{"formula": "Sr2Fe3O5", "sg": "Immm", "xc": "MACE-MPA-0 (machine-learned potential)", "cell volume per atom [Å3/atom]": 13.6}
{"formula": "BaCaAg4Ge2S8", "sg": "P222", "xc": "r²SCAN", "cell volume per atom [Å3/atom]": 22.7}
{"formula": "Ni4In3Sn3", "sg": "P3m1", "xc": "r²SCAN", "cell volume per atom [Å3/atom]": 18.7}
{"formula": "C3Si2", "sg": "Imma, No. 74", "xc": "SCAN+rVV10", "ΔH_f [eV per atom]": 0.46}
{"formula": "Ca2Cr2O5", "sg": "P4/mmm, No. 123", "xc": "GGA-PBEsol", "remark": "not the ground state", "total magnetic moment per atom [Bohr magnetons per atom]": 0.65}
{"formula": "Ga4As3N", "sg": "Pm-3m, No. 221", "xc": "PET-OMat-S (machine-learned potential)", "v_L (polycrystal) [km/s]": 4.463, "polycrystalline shear wave velocity [km/s]": 2.308, "elastic-constant Debye temperature T_D [K]": 296.3}
{"formula": "Ge4Sb2S7", "sg": "R-3m, No. 166", "xc": "r2SCAN+rVV10", "theoretical direct band gap [eV]": 0.430}
{"formula": "TiIr4Ge3", "sg": "I4/mmm, No. 139", "xc": "GGA-PBEsol", "ΔH_f [eV per atom]": -0.23}
{"formula": "La6Co2Pd", "sg": "P-31c, No. 163", "xc": "AM05", "remark": "doubtful: it includes the strain energy of another functional's geometry", "configurational energy relative to the ordered P-31m structure containing 67% unlike pairs [meV/atom]": -1.600}
{"formula": "ordered BeSnP1.5As0.5", "sg": "C2, No. 5", "xc": "GW (G0W0@HSE06)", "theoretical E_g [eV]": 1.71}
{"formula": "Nb5Mn4Cu", "sg": "P4/mmm, No. 123", "xc": "MACE-MPA-0 (machine-learned potential)", "B_0 [GPa]": 188}
{"formula": "HfSn2S6", "case": "sheet, +4.8% biaxial strain in its plane", "xc": "GGA-PBEsol", "E(ε) − E(0) [meV/atom]": 43.25, "avg. in-plane σ_2D (tension > 0) [N/m]": 3.403}
{"formula": "WTi2S2Te4", "sg": "P3m1, No. 156", "xc": "r2SCAN+D3(BJ)", "ΔH_f [eV per atom]": -0.63}
{"formula": "Na2H4InO4Cl", "sg": "P4/nmm", "xc": "MACE-MPA-0+D3(BJ) (machine-learned potential)", "ΔH_f [eV per atom]": -1.53}
{"formula": "Li2CuCl3", "sg": "I4/mmm, No. 139", "xc": "GGA-PBEsol", "B_0 [GPa]": 46}
{"formula": "stannite-type Cu2ZnSnSe4", "case": "+2.25% shear strain between [110] and [001]", "xc": "SG4", "E(ε) − E(0) [meV/atom]": 1.184, "shearing stress (τ) [GPa]": 0.746}
{"formula": "TiVO4", "sg": "Pmc21", "xc": "GGA-PBEsol", "cell volume per atom [Å3/atom]": 16.0}
{"formula": "ordered Ge3Sn0.5Si1.5C3", "sg": "Pm, No. 6", "case": "-1% biaxial strain in the (001) plane", "xc": "TASK", "CBM effective mass [m_0]": 0.28}
{"formula": "Ba3CaSn2O9", "sg": "P-3m1, No. 164", "xc": "GGA-PBEsol", "cell volume per atom [Å3/atom]": 15.1}
{"formula": "MgRuAl", "sg": "Amm2, No. 38", "xc": "GGA-PBEsol", "ΔH_f [eV per atom]": -0.26}
{"formula": "Bi3SbS3", "sg": "P2_1/m, No. 11", "case": "+2% biaxial strain in the (100) plane", "xc": "HSE", "theoretical E_g [eV]": 0.94}
{"formula": "X2 phase Y2SiO5", "case": "-1% biaxial strain in the (001) plane", "xc": "r²SCAN", "longest Y bond length in the first coordination shell [Å]": 2.621, "strain perpendicular to the (001) plane [%]": 0.533}
{"formula": "Cr3Sn", "sg": "Pm-3n, No. 223", "xc": "DFT-LDA", "Poisson's ratio (Hill)": 0.312, "v_L (polycrystal) [km/s]": 6.431, "polycrystalline shear wave velocity [km/s]": 3.364, "elastic-constant Debye temperature T_D [K]": 478.0}
{"formula": "CrN", "sg": "I4/mmm, No. 139", "case": "-1% uniaxial strain along [100]", "xc": "GGA-PBEsol", "cell volume per atom [Å3/atom]": 8.4, "expt.": "unstrained CrN (Fm-3m): volume 8.92 Å³/atom (diffraction)"}
{"formula": "Ni5Co2SiGe3", "sg": "P3m1, No. 156", "xc": "PBEsol+DMFT", "largest long-lived d-shell local moment in the paramagnetic state [μ_B]": 0.254, "maximum short-time (τ = 0) d-shell moment [μ_B]": 1.427, "quasi-particle mass in units of the bare band mass": 1.405}
{"formula": "MnRuFeAl", "sg": "F-43m, No. 216", "xc": "r²SCAN", "remark": "not the ground state; doubtful", "C11 [GPa]": 33.02, "C12 [GPa]": 305.2, "C44 [GPa]": -40.42}
{"formula": "BaPbO2", "sg": "P4/mmm", "xc": "DFT-LDA", "cell volume per atom [Å3/atom]": 18.3}
{"formula": "SrTiH4", "sg": "R-3m, No. 166", "case": "at 2 GPa", "xc": "r²SCAN", "remark": "without LO-TO splitting", "highest phonon wavenumber at q = 0 (without LO–TO splitting) [cm-1]": 1546}
{"formula": "Ga2Al4P3Sb3", "sg": "P-4m2", "case": "P-4m2 order with 44% unlike pairs", "xc": "PET-MAD-S 1.6 (machine-learned potential)", "configurational energy relative to the ordered P-4m2 structure containing 22% unlike pairs [meV/atom]": 0.047}
{"formula": "LuScTl2Se4", "sg": "P2/m, No. 10", "xc": "PET-OMat-S (machine-learned potential)", "cell volume per atom [Å3/atom]": 27.5}
{"formula": "C6H4ClNO", "sg": "P2_1, No. 4", "case": "+2% biaxial strain in the (100) plane", "xc": "r2SCAN+D3(BJ)", "theoretical E_g [eV]": 0.89}
{"formula": "LiHg2GaTe4", "sg": "I-42m, No. 121", "xc": "r2SCANh", "theoretical E_g [eV]": 1.26}